Computed values

Q: What does TPSS give for β-strontium cyanamide in R-3m, No. 166 (at a pressure of 6 GPa)?
A: The CBM effective mass is 0.58 m_e.

Q: What does PET-OMAD-S+D3(BJ) (machine-learned potential) give for SrHN in I4mm?
A: The G_Hill is 28.91 GPa, the aggregate Young's modulus Y (VRH) is 75.23 GPa, the elastic stiffness coefficient c11 is 132.5 GPa, the elastic stiffness coefficient c12 is 29.09 GPa, the elastic stiffness coefficient c13 is 25.11 GPa and the elastic stiffness coefficient c33 is 143.1 GPa.

Q: What does MS1 give for diplatinum silicide (Pt2Si) in I4/mmm, No. 139?
A: The mean atomic volume is 15 Å^3/atom.
In experiments on it, the volume is 15.49 Å³/atom (diffraction).

Task: estimate the PBEsol result for yttrium(III) selenide (Y2Se3) in C2/c, No. 15.
Answer: minimum optical phonon frequency ω_min at the Γ point (imaginary modes negative) 54.51 cm^-1, average lattice thermal conductivity at 300 K 3.307 W m⁻¹ K⁻¹ and average lattice thermal conductivity of the isotopically pure crystal at 300 K 3.358 W m⁻¹ K⁻¹